Simulation summary

Sr2GaSbO6 in I4/m, (100) surface, 5.5 Å film by GGA-PBEsol -> calculated band gap 1.98 eV; vs experimental value: bulk Sr2GaSbO6 (I4/m): band gap 3.52 eV (powder, 295 K, diffuse reflectance)
AlGaN2 in R-3m, (10-10) surface, 4.3 Å film by GGA-PBE -> calculated band gap 0.15 eV
Fe2Co3Ni3 in Pmmm by GGA-PBEsol -> calculated band gap 0.00 eV
MoSTe in R3m, no. 160, two-dimensional (2D) nanosheet, 2 layers by LDA (remark: doubtful: so small a gap may close between the k-points) -> calculated band gap 0.02 eV
alpha-cadmium sulphate(100) surface, 13.0 Å film by GGA-PBE -> calculated band gap 3.05 eV
InGa2N3 (indium gallium nitride) in Imm2, no. 44, (010) slab, 10.0 Å film by HSE06@PBE -> calculated band gap 1.77 eV
barium orthostannate, (001) slab, about 13 Å thick by TPSS -> calculated band gap 2.62 eV
HfVO4 (hafnium vanadium oxide) in Cmmm, no. 65, (010) slab, 6.6 Å film by GGA-PBEsol -> calculated band gap 0.00 eV